We ran DFT (r2SCAN) on Lu2WO6 (P2/c) and found that its V/N is 11.9 Å3/atom. When Lu2WO6 (P2/c) is measured, the volume is 11.96 Å³/atom (300 K, diffraction). We ran Boltzmann equation in the hybrid HSE06 on MgCr2S4 (Fd-3m) (remark: without scattering by spins) and found that its ratio of maximum to minimum directional lattice thermal conductivity at 300 K from the Boltzmann transport equation with HSE06 is 1.00, its lattice thermal conductivity along the least conductive direction at 300 K (BTE, HSE06) is 22.53 W/(m K), its average lattice thermal conductivity at 300 K from the Boltzmann transport equation (HSE06) is 22.53 W/(m K) and its orientation-averaged phonon thermal conductivity at 300 K for a crystallite size of 50 nm, calculated with the HSE06 hybrid functional is 7.2 W/(m K). We ran DFT (r2SCAN) on Ni2GaS3 (Cc) and found that its width of the hyperbolic energy window is 0.00 eV, its C* value in CIELAB colour space is 5, its lightness in CIE L*a*b* colour space is 52, its a* (+ red, − green) is 4, its b* color value (+ yellow, − blue) is -3 and its solar absorption efficiency of a flat surface is 67 %. We ran DFT (r2SCAN) on CrN2 (P63/mmc) and found that its electron-phonon coupling strength calculated with r2SCAN at a hole concentration of 0.1 per atom is 0.48, its r2SCAN ωln for hole doping of 0.1 per atom is 53.1 meV, its Tc (anisotropic, r2SCAN, 0.1 holes/atom) is 5.9 K and its r2SCAN superconducting transition temperature at a doping of 0.1 holes per atom is 6.0 K. When Sr4BiI5 (C2/m) is calculated with r²SCAN+rVV10, the magnetic moment is 0.00 μB per atom. We ran r²SCAN+rVV10 on Tl2SnAs2S6 (P-3) and found that its magnetic moment is 0.00 μB per atom. We ran r²SCAN, of the electrons alone, at long wavelengths on LaDyIn2O6 (Pmn21) and found that its optical anisotropy Δn is 0.044 and its n is 2.088. We ran r²SCAN, with independent particles on Hf2Te (P63/mmc) and found that its film extinction coefficient at 365 nm is 2.72 and its optical constant n of the film at a wavelength of 365 nm is 3.15. When Ni3PtAl4 (P4/mmm) is calculated with DFT (r2SCAN), the density ρ is 8.01 g cm⁻³, the decomposition energy ΔEd (compound minus competing phases) is 37 meV/atom, the E_coh is 5.00 eV/atom and the total DOS at the Fermi energy is 0.39 per eV per atom. When TiCuAl2 (P4/mmm) is calculated with DFT (r2SCAN), the density ρ is 4.75 g cm⁻³, the decomposition energy ΔEd (compound minus competing phases) is -4 meV/atom, the E_coh is 4.35 eV/atom and the total DOS at the Fermi energy is 0.43 per eV per atom. We ran DFT (r2SCAN) on BiSbO5 (P212121) and found that its magnetic moment is 0.00 μB per atom. We ran DFT (r2SCAN) on AgCdAlTe3 (Cm) and found that its density ρ is 5.41 g cm⁻³, its decomposition energy ΔEd (compound minus competing phases) is 20 meV/atom and its E_coh is 2.85 eV/atom. When ullmannite-type IrSbSe is calculated with HSE06 with spin-orbit coupling where it matters, over all directions, the me* is 1.57 m₀. When Cu3Mg2SbO6 (R-3c) is calculated with a fit to the RPA's screening (on r²SCAN's bands), the inverse screening length μ is 1.35 Å⁻¹. We ran r²SCAN, with independent particles on β-CuSe and found that its film extinction coefficient at 365 nm is 0.65 and its optical constant n of the film at a wavelength of 365 nm is 2.22. We ran hybrid DFT (HSE06) on CaTe3O8 (C2/c) and found that its theoretical direct band gap is 3.95 eV, its theoretical band gap in the presence of spin-orbit coupling is 3.86 eV, its density ρ is 5.59 g cm⁻³ and its decomposition energy ΔEd (compound minus competing phases) is -9 meV/atom. As measured, CaTe3O8 (C2/c) has a density of 5.699 g/cm³ (carlfriesite, calculated from cell, X-ray). We ran r²SCAN+rVV10 on wurtz-kesterite Li2ZnSnSe4(100) and found that its γ_surf is 0.52 J m-2. When ZnSnAsP (Cc) (temperature: 300) is calculated with Boltzmann equation in r²SCAN+rVV10, the κl,avg (300 K, phonon BTE, r2SCAN) is 22.93 W/(m K), the smallest principal value of the lattice thermal conductivity tensor at 300 K from the Boltzmann transport equation with r²SCAN is 21.25 W/(m K), the ratio of κL in the most conductive direction to that in the least conductive at 300 K (Boltzmann transport, r²SCAN) is 1.18, the mean relative phonon linewidth at 300 K (dispersion-corrected r2SCAN) is 0.9 % and the relative coherence contribution to the lattice thermal conductivity at 300 K (BTE, r2SCAN) is 0.39 %. Measurements on ZnSnAsP (alloy, I-42d) find a thermal conductivity of 2.3 W/(m K) (300 K, flash thermal diffusivity). When Ag8Au3 (C2/m) is calculated with DFT (r2SCAN), the magnetic moment is 0.00 μB per atom. When TiTcSn4 (I422) is calculated with DFT (r2SCAN), the density ρ is 8.30 g cm⁻³, the decomposition energy ΔEd (compound minus competing phases) is 53 meV/atom, the E_coh is 4.14 eV/atom and the total DOS at the Fermi energy is 0.44 per eV per atom. When scheelite-type ZrSiO4(103) is calculated with r²SCAN+rVV10, the γ_surf is 1.70 J m-2. We ran DFT-PBEsol on LaIrIn2 (Cmcm) and found that its bulk elastic modulus is 95 GPa. When gurimite (Ba3V2O8) is calculated with hybrid DFT (HSE06), the V/N is 15.9 Å3/atom. In the lab, it shows a volume of 15.88 Å³/atom (diffraction). When BiPtS (P213) is calculated with DFT (r2SCAN), the density ρ is 11.30 g cm⁻³, the decomposition energy ΔEd (compound minus competing phases) is 57 meV/atom, the E_coh is 4.00 eV/atom and the total DOS at the Fermi energy is 0.47 per eV per atom.